Computed values

SrYBi3Nb2O11Te in P21, gap: HSE06, wavelength: 248, period: 100, width: 30, height: 150 by Meep, on r2SCAN with the gap of HSE06 => wire-grid polarisation extinction ratio for 248 nm light 45.9 dB, wire-grid polarizer transmittance at 248 nm 42 %
Tl2GaGe2Si2BO12 in I41 by r2SCAN meta-GGA => lattice contribution to the thermal conductivity along a at room temperature (Boltzmann transport, r2SCAN functional) 0.76 W/m·K, b-axis κl at room temperature obtained by solving the BTE with the r²SCAN functional 0.76 W/m·K, c-axis phonon thermal conductivity κph at room temperature (Boltzmann transport equation, r²SCAN meta-GGA) 0.88 W/m·K, phonon mean-free-path at a normalised accumulated thermal conductivity of 0.5 at room temperature (Peierls–Boltzmann equation, r²SCAN) 0.9 nm, isotopically pure average lattice thermal conductivity at room temperature (r2SCAN, BTE) 0.80 W/m·K, four-phonon contribution to the total scattering rate of heat-carrying phonons at room temperature (BTE, r2SCAN) 24.7 %
CsTlZnSiTe4 in C2/c, #15, (001) surface plane by r2SCAN meta-GGA => γ_surf 0.1 J/m2
Ga4TiO8 in C2/m, #12 by r2SCAN meta-GGA => bulk modulus 172 GPa
MgBe7O8 in P3m1, #156, temperature: 300, grain: 20 by HSE06 hybrid DFT => phonon thermal conductivity in the direction of highest conductivity at room temperature from HSE06 Boltzmann transport calculations 56.32 W/m·K, HSE06-BTE average κ_lat at room temperature with no isotope scattering 51.75 W/m·K, fraction of the scattering of heat-carrying phonons arising from four-phonon (4ph) processes in an HSE06 Boltzmann transport calculation at room temperature 3.0 %, Λ50 at room temperature (phonon BTE, HSE06) 73.9 nm, κL along a at room temperature (HSE06, BTE) 47.40 W/m·K, phononic thermal conductivity κph parallel to the crystallographic b axis at room temperature from the BTE at the HSE06 level 47.40 W/m·K
10H-SiC in P3m1 by r2SCAN meta-GGA => cell volume per atom 10 Å3/atom [experiment: volume = 10.34 Å³/atom (diffraction)]
BaCa2Cd4Zn2P6 in C2/m by HSE06 hybrid DFT => calculated Eg 1.7 eV
AgZnAuSiTe4 in I-4, #82, (103) surface plane by r2SCAN meta-GGA => γ_surf 0.3 J/m2
Zr2Os3Sb2 in R3m, #160 by Meep, on r2SCAN with the gap of HSE06 => wire-grid polarisation extinction ratio for 365 nm light 50.3 dB, wire-grid polarizer transmittance at 365 nm 58 %
Cu5ZnO8 in I-4m2, #119 by Boltzmann equation in the hybrid HSE06 => proportion of κ_lat carried by interband phonon tunnelling at room temperature in HSE06 4.00 %, mean fractional phonon linewidth ⟨Γ/ω⟩ at room temperature from HSE06 1.5 %
RbAsOF2 in P212121, #19 by r2SCAN meta-GGA => cell volume per atom 18 Å3/atom
Zr2Tc2C3 in C2/m, #12 by DFT (PBEsol) => mass density 7.87 g/cm3, E_compound − E_competing phases 3 meV/atom, D(EF) 0.28 per eV per atom